First-principles data

Compound & Space group & System & Theory & Remark & Result & experiment \\
\hline
Pb5C3Ge2 & R3m & at 3 GPa & PBE & - & lattice constant a 3.682 Å; lattice constant c 57.76 Å; density 8.944 g/cm³; mean distance to the nearest neighbour 2.466 Å; shortest distance from Pb to its first shell of neighbours 2.272 Å; longest distance from Pb to its first shell of neighbours 3.020 Å & - \\
Pb2 Pd2 Sc1 Ta1 & R3m & - & r2SCAN & doubtful: it includes the strain energy of another functional's geometry & formation energy -0.38 eV/atom & - \\
Se1 Te3 W1 Zr1 & P3m1 & - & WC & - & density of states within about 0.2 eV of the Fermi level 0.330 states/eV per atom & - \\
ZrSiO4 & Cmmm & at 6 GPa & GLLB-SC & - & hole mass (harmonic mean over directions) 2.026 m_e & - \\
Au1 Ni2 Sn1 & P4/mmm & ε$_{biax}$ = +2.4% in the (001) plane & PET-OMat-S (machine-learned potential) & - & volume 15.0 Å³/atom & - \\
ordered Ga$_{0.5}$Al$_{0.5}$P & F-43m & - & GFN1-xTB (tight binding) & - & volume 21.9 Å³/atom & - \\
β-Si3N4 & P63/m & +1% uniaxial strain along [0001] & PBE0@PBE & - & calculated smallest direct gap 6.532 eV & unstrained Si3N4 (Fd-3m): band gap 5.05 eV \\
wurtzite InN & P63mc & +1.5% uniaxial strain along [0001] & vdW-DF-cx & - & lowest optical phonon at the zone centre (negative if imaginary) 80.41 cm⁻¹ & - \\
LaCoO3 & Imma & - & PBEsol & - & volume 10.9 Å³/atom & LaCoO3 (Pm-3m): volume 11.15 Å³/atom (diffraction) \\
GaIn3As4 & Pmm2 & - & optB88-vdW & - & calculated band gap 0.00 eV & In0.75Ga0.25As (alloy, F-43m): band gap 0.57 eV (12 K, band-to-band photoluminescence peak) \\
rutile niobium dioxide & P4$_{2}$/mnm & - & SCAN & - & density of states within about 0.2 eV of the Fermi level 0.449 states/eV per atom & - \\
Au1 Mn1 Sb1 & F-43m & lattice parameters set to MnPtSb values & PBE & - & density of states within about 0.2 eV of the Fermi level 0.483 states/eV per atom; mean Fermi velocity 4.648 10⁵ m/s; spin polarisation near the Fermi level -42.98 %; largest spin moment on one atom 4.039 μB; Drude plasma energy (mean over directions) 4.437 eV; resistivity times mean free path, ρλ (mean over directions) 16.79 10⁻¹⁶ Ω m² & unstrained Au1 Mn1 Sb1 (F-43m): ordered moment 4.2 μB (for Mn) \\
PdSeO3 & - & sheet, +3% biaxial strain in its plane & PBEsol & - & mean distance to the nearest neighbour 1.787 Å; height between the outermost atoms 3.811 Å; shortest distance from Pd to its first shell of neighbours 2.009 Å; longest distance from Pd to its first shell of neighbours 2.014 Å & - \\
PbSi5N8 & R-3m & +4.5% biaxial strain in the (0001) plane & r2SCAN & doubtful & static dielectric constant 18.1 & - \\
O4 Ti1 V1 & Pc & biaxially strained by +3% in the (010) plane, cell otherwise fixed & PBEsol & - & net magnetic moment 0.17 μB/atom & - \\
Se6 Sn1 Ta1 Zr1 & P3m1 & - & LAK & - & density of states within about 0.2 eV of the Fermi level 0.292 states/eV per atom & - \\
Ge1 O2 Pb1 & P4mm & - & r2SCAN+rVV10 & - & calculated smallest direct gap 2.281 eV & - \\
Ba5 C1 Ni4 O13 & Pm & - & PBE+U & - & lattice constant a 9.133 Å; lattice constant b 3.939 Å; lattice constant c 9.134 Å; β of the conventional cell 90.20 ° & - \\
Al2 Au2 Th1 & P4/nmm & ε$_{biax}$ = -0.75% in the (110) plane & PET-OMat-S (machine-learned potential) & - & energy relative to the unstrained cell 1.211 meV/atom; mean in-plane stress, positive in tension -1.274 GPa & - \\
Sr3Zr2SnO9 & P4/mmm & - & HSE06@PBE & - & calculated smallest direct gap 4.983 eV & - \\
Mn1 O3 Zn1 & R32 & ε$_{biax}$ = +3% in the (0001) plane & r2SCAN & - & largest spin moment on one atom 2.458 μB & - \\
ordered Zr$_{0.5}$Ti$_{0.5}$CrN$_{2}$ & P2/m & - & MACE-MPA-0 (machine-learned potential) & - & lowest optical phonon at the zone centre (negative if imaginary) 44.24 cm⁻¹ & - \\
AgGaS2 & P3m1 & - & PBE+D3(BJ) & - & volume 22.4 Å³/atom & AgGaS2 (I-42d): volume 21.30 Å³/atom (diffraction) \\
ordered In$_{0.75}$Ga$_{0.25}$Te$_{0.25}$Se$_{0.75}$ & P3m1 & uniaxial [0001] strain of +2%, laterally clamped & HSE06@PBE & - & calculated band gap 1.03 eV & - \\